DFT results

Compound	Space group	Case	Theory	Remark	Result	measured
D019 Fe3Ga	P63/mmc	(0001) surface plane, thickness t = 8.2 Å	PET-OMat-S (machine-learned potential)	-	surface energy 1.79 J/m2	-
CdSnSb2	R3m	(11-20) surface, 9.4 Å film	DFT-PBE	-	ionization energy 4.54 eV	-
half-Heusler FeSbTa	-	neutral Fe-on-Sb antisite (Fe_Sb), vs. pure elements, 24 atoms/cell	DFT-r2SCAN	-	formation energy 3.09 eV	-
In3AlP2As2	Cm	(010) surface, 6.2 Å film	PET-OMAD-S (machine-learned potential)	-	surface energy 0.68 J/m2	-
selenium monosulfide	P4/mmm	(001) surface plane, thickness t = 13.7 Å	vdW-DF2	-	density of states within about 0.2 eV of the Fermi level 0.421 states/eV per atom	-
MgMnMo2N4	P-3m1	(11-20) surface plane, thickness t = 4.3 Å	DFT-PBEsol	-	work function 4.12 eV	-
MgSc2Se4	I41/amd	S substituting for Se, 1 in 16	mBJ	-	computed widest gap near the Fermi level 1.874 eV; computed gap between filled and empty levels 1.874 eV	MgSc2Se4 (Fd-3m): optical gap = 2.3 eV (a weak edge, below a stronger one near 2.8 eV, at 295 K, from a Tauc plot of absorption, on a powder)
ordered Hf0.5Ti1.5N	Amm2	(010) surface plane, thickness t = 13.9 Å	DFT-PBEsol	-	mean distance to the nearest neighbour 2.070 Å; distance between the film's outermost nuclei 12.93 Å; shortest distance between two atoms 1.993 Å	-
ferroelectric lithium niobate	-	-	DFT-PBE	-	volume 10.9 Å³/atom	volume = 10.61 Å³/atom (293 K, diffraction)
HfTiO4	P2/c	(010) surface, 11.2 Å film	DFT-PBE	-	computed band gap 3.21 eV	HfTiO4 (orthorhombic, Pbcn): optical gap = 3.42 eV (film, as deposited, indirect allowed transition, XPS Hf:Ti 0.48:0.52, optical absorption)
In4GaAs2Sb3	Cm	-	DFT-PBEsol	-	mean distance from As to its 4 nearest neighbours 2.632 Å	-
ordered Sn0.375Si0.625	P1	Sb atom occupying a Si lattice site (Sb_Si) (site 4 of 5), 1 in every 20 substituted	DFT (LDA)	-	density of states within about 0.4 eV of the Fermi level 0.212 states/eV per atom	-
Al2Co	P-3m1	(11-20) surface plane, thickness t = 4.1 Å	DFT-PBEsol	-	density of states within about 0.2 eV of the Fermi level 0.876 states/eV per atom; spin polarisation near the Fermi level -48.44 %; largest spin moment on one atom 1.359 μB	-
Ba2LaO6Ta	R-3	N atom occupying an O lattice site (N_O), 8.33% N doping	DFT-PBE	-	lattice constant a 6.202 Å; lattice constant c 14.99 Å; mean distance from the doped site to its nearest neighbour 2.076 Å; change in volume per atom 0.902 %	-
zinc-blende SiGe	F-43m	-	PET-OMat-S (machine-learned potential)	-	shear modulus (Hill average) 53.19 GPa; Young's modulus (Hill average) 128.2 GPa; elastic constant C11 125.0 GPa; elastic constant C12 46.08 GPa; elastic constant C44 64.96 GPa; Poisson's ratio (Hill average) 0.205	-
AlBBe	F-43m	(110) surface plane, thickness t = 5.2 Å	PBE+D3(BJ)	doubtful: it includes the strain energy of another functional's geometry	surface energy 2.32 J/m2	-
Mo5P7TaW	P3m1	neutral Mo vacancy (V_Mo) (site 3 of 5), vs. pure elements, 42 atoms/cell	DFT-PBE	-	formation energy 2.23 eV	-
Mg2ZnO3	Immm	(010) surface, 8.5 Å film	DFT-PBEsol	-	mean distance to the nearest neighbour 2.098 Å; distance between the film's outermost nuclei 6.453 Å; shortest distance between two atoms 2.073 Å	-
Ga3InS3Te	P3m1	-	PBE+D3(BJ)	doubtful: the gap is so narrow that the bands may be inverted	hole mass (harmonic mean over directions) 0.242 m_e	-
C4NbSi2Ta	P-42m	-	DFT-PBEsol	-	volume 12.2 Å³/atom	-
ordered Ge0.5Si0.5O2	C2221	(110) surface plane, thickness t = 14.9 Å	PBE+D3	-	ionization energy 8.18 eV	-
Al3AsP2	I-4m2	-	HSE06@PBE	-	computed band gap 2.21 eV	-
normal spinel magnesium orthotitanate	-	neutral Mg-on-Ti antisite (Mg_Ti), calculated in a cell of 28 atoms	DFT-PBE	-	net spin moment of the cell 2 μB; largest spin moment on one atom 0.354 μB	-
B20 PtAl	P213	Pb substituting for Al, 1 in 16	DFT-PBEsol	-	lattice constant a 4.904 Å; mean distance from the doped site to its 7 nearest neighbours 2.748 Å; change in volume per atom 2.466 %	-